r2SCAN run on Cu₃NiZr₂Si₄ [P4̄m2, No. 115] finished: theoretical VBM–CBM gap = 0.0 eV
GW (G₀W₀@r2SCAN) run on Sr3W2O9 [C2/c] finished: theoretical VBM–CBM gap = 4.8 eV
HSE06 run on PuCe₃K₃S₈ [R3̄m, No. 166] finished: theoretical VBM–CBM gap = 1.2 eV
r2SCAN run on Ti₂Er₂O₅S₂ [I4/mmm, No. 139] (remark: 4f levels left out) finished: theoretical VBM–CBM gap = 1.0 eV; vs lab value: band gap 1.94 eV
HSE06 run on MoO₃-II [P2₁/m, No. 11] finished: theoretical VBM–CBM gap = 3.3 eV; vs lab value: MoO3 (orthorhombic alpha-MoO3, Pnma): band gap 3.2 eV
r2SCAN run on Ni₃B [P2₁/m, No. 11] finished: theoretical VBM–CBM gap = 0.0 eV; vs lab value: Ni3B (Pnma): band gap 0 eV (a metal, no gap)
HSE06 run on MgRbH₃ [R3̄m, No. 166] finished: theoretical VBM–CBM gap = 3.8 eV
r2SCAN run on SnFeRh₂ [Fm3̄m, No. 225] finished: theoretical VBM–CBM gap = 0.0 eV
HSE06 run on NiCa₃Si₂ [Pnma, No. 62] finished: theoretical VBM–CBM gap = 0.0 eV
r2SCAN+rVV10 run on USr₂Rb₂S₆ [C2/m, No. 12] finished: theoretical VBM–CBM gap = 1.3 eV
HSE06 run on Cd₂OSe [I4̄2d, No. 122] finished: theoretical VBM–CBM gap = 0.8 eV
r2SCAN run on AlAg₅Pd₆ [Cmmm, No. 65] finished: theoretical VBM–CBM gap = 0.0 eV